Hf₃C₂N [P-3m1], [0001], [1-100] shear strain component = +5.4%; MS-B86bl; density of states within about 0.2 eV of the Fermi level 0.153 states/eV per atom; energy relative to the unstrained cell 22.62 meV/atom; shear stress 11.24 GPa
Mo-Cu compound MoCu [P2₁/m]; r²SCAN; density 9.740 g/cm³; mean distance to the nearest neighbour 2.511 Å; lattice constant a 2.558 Å; lattice constant b 4.265 Å; lattice constant c 5.017 Å; β of the conventional cell 96.47 °
SnB₂TiO₆ [R-3], (11-20) in-plane biaxial strain of -1.6%; r²SCAN; theoretical smallest direct gap 2.100 eV
ordered SnZnSTe₀.₅Se₀.₅ [Pm]; LDA; volume 24.5 Å³/atom
CsMgN₃O₆ [R3]; PBEsol; volume 13.4 Å³/atom
Zr2IClBr4 [Pm]; rev-vdW-DF2 (remark: doubtful: it includes the strain energy of another functional's geometry); formation energy -1.64 eV/atom
ordered Ba₂ZnSb₀.₅As₀.₅Bi [Cm], at the lattice parameters of Sr₄Zn₂SbAsBi₂; PBEsol (remark: without LO-TO splitting); highest zone-center phonon 187 cm-1
PbZnO₂ (lead zinc oxide) [Pnma], under 8 GPa; vdW-DF3-opt2; volume 13.2 Å³/atom
Ti₃Ge (titanium germanide) [Cmcm]; r²SCAN; theoretical band gap 0.00 eV
MgO2 [Cmcm]; DD-r²SCANH; theoretical smallest direct gap 7.001 eV [measured: MgO2 (Pa-3): optical gap 4.41 eV (nanostructure, UV-Vis absorption)]
ordered CsAcSe₀.₅S₁.₅ [Pm], ε = +1.6% along [100], all other strain components zero; PET-MAD-S 1.6 (machine-learned potential); energy relative to the unstrained cell 1.880 meV/atom; uniaxial stress, positive in tension 1.077 GPa
Pd-Cu-Mg compound PdCuMg₂ [P4/mmm]; rev-vdW-DF2; volume 16.1 Å³/atom
LiCuGa₂Se₂S₂ [C2]; r²SCAN+D3(BJ)-ATM; electron effective mass 0.20 m_e
Na₂MgTiSe₄ (sodium magnesium titanium selenide) [I-4], under 1 GPa; HSE06 (remark: without LO-TO splitting); highest zone-center phonon 348 cm-1
Cs₂SeCl₄Br₂ [I4/mmm]; WC; elastic constant C33 18.86 GPa; elastic constant C44 9.16 GPa; Poisson's ratio (Hill average) 0.243; longitudinal speed of sound in a polycrystal 2.470 km/s; transverse speed of sound in a polycrystal 1.439 km/s; elastic Debye temperature 151.2 K
SrPdO3 [P6322]; PBEsol; hole mass (harmonic mean over directions) 2.467 m_e; shear modulus (Hill average) 42.15 GPa; Young's modulus (Hill average) 110.7 GPa; elastic constant C11 126.7 GPa; elastic constant C12 71.24 GPa
KAg₂PO₄ [I-42m]; r²SCAN+D4; electron effective mass 0.42 m_e
Y₄SbS₃ [Cmmm]; MS-B86bl; volume 23.4 Å³/atom
Cd₂Be₃S₂Te₃ [R3m]; PET-OMAD-S+D3(BJ) (machine-learned potential); formation energy -0.38 eV/atom
Be2STe [I-42d]; PBEsol; elastic constant C13 51.80 GPa; elastic constant C33 125.2 GPa; elastic constant C44 65.57 GPa; Poisson's ratio (Hill average) 0.222; longitudinal speed of sound in a polycrystal 5.902 km/s; transverse speed of sound in a polycrystal 3.530 km/s
TaNi2Al [Fm-3m], +1% biaxial strain in the (001) plane; HSE06; lowest optical phonon at the zone centre (negative if imaginary) 129.3 cm⁻¹
Mg₆TiO₈ (magnesium titanium oxide) [Fm-3m], +0.75% uniaxial deformation along [001]; LDA (remark: without LO-TO splitting); highest zone-center phonon 667 cm-1
MgTaNi2 [Fm-3m]; LDA; lowest optical phonon at the zone centre (negative if imaginary) 122.7 cm⁻¹
Sc2InAlN4 [P4mm], +2.25% biaxial strain in the (001) plane, other dimensions held; HSE06; theoretical smallest direct gap 1.528 eV; energy relative to the unstrained cell 15.10 meV/atom; mean in-plane stress, positive in tension 9.544 GPa